Simulation summary

* trigonal GaAl5P3As3 (P3m1): PET-OMat-S (machine-learned potential) volume 22.2 Å^3/atom
* alpha-SnO, started as P4/nmm: r2SCAN+D3(BJ)-ATM volume 17.4 Å^3/atom; vs measured: volume 17.46 Å³/atom (diffraction)
* LiCuGa2S4 (Aem2): GGA-PBEsol volume 19.0 Å^3/atom
* tetragonal Cd2HfSnO6 (I4/m): GGA-PBE volume 12.9 Å^3/atom
* hexagonal Ce2Ru3Pt3B4 (P6/mmm), +0.75% uniaxial strain along [0001]: GGA-PBEsol volume 13.5 Å^3/atom
* trigonal ordered In0.75Ga0.25Se0.625S0.375 (P3m1): PBE+D3(BJ) volume 26.9 Å^3/atom
* monoclinic SnGeSi10 (Cm), -1.2% biaxial strain in the (010) plane: MACE-MPA-0 (machine-learned potential) volume 21.5 Å^3/atom
* rhombohedral TaSiGeC (R3m): WC volume 16.6 Å^3/atom
* rhombohedral ordered BeIr2Ga0.5Al0.5 (R-3m), -1.6% biaxial strain in the (0001) plane: r²SCAN volume 12.1 Å^3/atom
* trigonal ordered Cd0.5Zn0.5S0.5Se0.5 (P3m1), -2.4% uniaxial strain along [0001]: GGA-PBEsol volume 23.3 Å^3/atom
* monoclinic InB5N5P (Cm): PBE+D3(BJ) volume 12.5 Å^3/atom
* hexagonal SbI3 (P63), -3.6% uniaxial strain along [11-20]: LDA (remark: doubtful) volume 37.9 Å^3/atom; vs measured: unstrained SbI3 (R-3): volume 42.20 Å³/atom (diffraction)
* hexagonal Nb3AlC2 (P63/mmc): CHGNet 0.3.0 (machine-learned potential) volume 13.7 Å^3/atom
* K2LuCuI6 (Fm-3m): GGA-PBE volume 40.3 Å^3/atom
* monoclinic TaVS5 (P2/m): PET-MAD-S 1.6 (machine-learned potential) volume 20.1 Å^3/atom
* Sr3HfTiO7 (I4mm), -0.75% uniaxial strain along [001]: GGA-PBEsol volume 13.6 Å^3/atom
* Y2TaNbO8 (Immm), at 5 GPa: PET-OMat-S (machine-learned potential) volume 13.2 Å^3/atom
* AgLaNCl (R3m), +2% biaxial strain in the (0001) plane: LDA volume 19.5 Å^3/atom
* cubic Ta (Im-3m), +1% biaxial strain in the (001) plane: PET-OMAD-S (machine-learned potential) volume 17.7 Å^3/atom; vs measured: unstrained Ta (Im-3m): volume 18.01 Å³/atom (diffraction)
* rhombohedral HfSnO4 (R-3m): GGA-PBE volume 11.1 Å^3/atom
* Zn2SSe (P-4m2): r²SCAN volume 21.1 Å^3/atom
* orthorhombic ordered Hf0.25Zr0.25Ti0.5Si (Pmmm), at 6 GPa: PET-OMAD-S (machine-learned potential) volume 15.0 Å^3/atom
* rhombohedral ordered InTe0.25Se0.5S0.25 (R3m): PBE+D3(BJ) volume 29.7 Å^3/atom
* BaB6 (Pm-3m): PET-OMAD-S+D3(BJ) (machine-learned potential) volume 10.7 Å^3/atom; vs measured: volume 11.11 Å³/atom (diffraction)
* Co2NiSi6 (P-3m1): SevenNet-0 (machine-learned potential) volume 13.0 Å^3/atom
* LaYNb2O8 (I-4): GGA-PBE volume 13.5 Å^3/atom
* rhombohedral ordered Ge0.1Si0.9 (R3m), +1.5% biaxial strain in the (0001) plane: SevenNet-0 (machine-learned potential) volume 21.1 Å^3/atom
* monoclinic ordered Sn0.5Si0.5O2 (P21/c), -2.4% biaxial strain in the (001) plane: PET-OMAD-S (machine-learned potential) volume 9.5 Å^3/atom
* Ag5CuSn2 (Pmm2): SevenNet-l3i5 (machine-learned potential) volume 18.7 Å^3/atom
* trigonal ordered GaP0.5As0.5 (P3m1), -3% biaxial strain in the (10-10) plane: r2SCAN+D3(BJ) volume 20.3 Å^3/atom
* trigonal ordered In0.25Ga0.5Al0.25Se (P3m1), -1% biaxial strain in the (0001) plane: PET-MAD-S 1.6+D3(BJ) (machine-learned potential) volume 25.2 Å^3/atom
* zinc-blende InSb (F-43m): r2SCAN+D4 volume 34.8 Å^3/atom; vs measured: volume 33.85 Å³/atom (diffraction)